[DFT-PBEsol] ZrCd2 (I41/amd), -2.25% biaxial strain in the (001) plane: V/N = 20.3 Å³ per atom
[DFT (r2SCAN)] rhombohedral ordered Hg0.4Cd0.6Te (R3m): V/N = 35.4 Å³ per atom
[r2SCAN+D3(BJ)] hexagonal InBi (indium monobismuthide) (P-6m2), uniaxial strain ∥ [0001]: -1%: V/N = 28.9 Å³ per atom; vs experiment: unstrained InBi (P4/nmm): volume = 29.88 Å³/atom (diffraction)
[MACE-MPA-0 (machine-learned potential)] monoclinic Cs2UO2Br4 (dicesium uranyl tetrabromide) (C2/m): V/N = 36.1 Å³ per atom; vs experiment: Cs2UO2Br4 (P21/c): volume = 33.03 Å³/atom (100 K, diffraction)
[DFT (r2SCAN)] Co2AgCuAl6 (P3m1), at 6 GPa: V/N = 14.0 Å³ per atom
[rVV10] orthorhombic C2N2Te3 (Pnma): V/N = 25.5 Å³ per atom
[DFT-PBEsol] rhombohedral CaIn2CdCl6 (R3): V/N = 27.9 Å³ per atom
[DFT (r2SCAN)] rhombohedral Rh4CuAl3 (R-3m): V/N = 13.1 Å³ per atom
[PET-OMAD-S (machine-learned potential)] WAs (Cmcm), +3% biaxial strain in the (001) plane: V/N = 15.9 Å³ per atom
[hybrid DFT (HSE06)] monoclinic TiV6Mn2 (C2/m): V/N = 12.7 Å³ per atom
[MACE-MPA-0 (machine-learned potential)] cubic NbMnNiAl (F-43m): V/N = 13.5 Å³ per atom
[rVV10] monoclinic C5H13Cl3N2Zn (P21), under an applied pressure of 2 GPa: V/N = 9.8 Å³ per atom; vs experiment: C5H13Cl3N2Zn (P21) at ambient pressure: volume = 11.21 Å³/atom (293 K, diffraction)
[PET-MAD-S 1.6 (machine-learned potential)] triclinic Tl2GeSe3 (P-1), +0.75% (001) biaxial strain: V/N = 30.7 Å³ per atom
[rVV10] Nb2SSeTe2 (P3m1), P3m1 order with 20% unlike pairs: V/N = 24.9 Å³ per atom
[hybrid DFT (HSE06)] CsKI2O6 (Pm), +0.75% biaxial strain in the (001) plane: V/N = 19.8 Å³ per atom
[DFT (r2SCAN)] BaGeAs2O8 (C2/m): V/N = 14.0 Å³ per atom
[HSE06+D3] triclinic ICl3 (iodine(III) chloride) (P-1), under an applied pressure of 0.5 GPa: V/N = 31.1 Å³ per atom; vs experiment: ICl3 (P-1) at ambient pressure: volume = 30.47 Å³/atom (diffraction)
[PET-OMAD-S+D3(BJ) (machine-learned potential)] monoclinic As2SSe2 (C2/m), under an applied pressure of 2 GPa: V/N = 19.9 Å³ per atom
[MACE-MPA-0 (machine-learned potential)] rhombohedral Ba2MgB2O6 (R-3m): V/N = 13.1 Å³ per atom; vs experiment: volume = 12.38 Å³/atom (diffraction)
[hybrid DFT (HSE06)] hexagonal La3CuZrS7 (P63), -1.2% (10-10) biaxial strain: V/N = 23.7 Å³ per atom
[vdW-DF-cx] cubic MgHf3N4 (Pm-3m): V/N = 11.3 Å³ per atom
[DFT-PBEsol] Y6Cu2ZnAg3 (I4mm): V/N = 21.8 Å³ per atom
[Stillinger-Weber (force field)] monoclinic Cd5SSeTe3 (Cm): V/N = 30.7 Å³ per atom
[AIREBO (force field)] diamond (carbon): V/N = 5.6 Å³ per atom; vs experiment: volume = 5.67 Å³/atom (diffraction)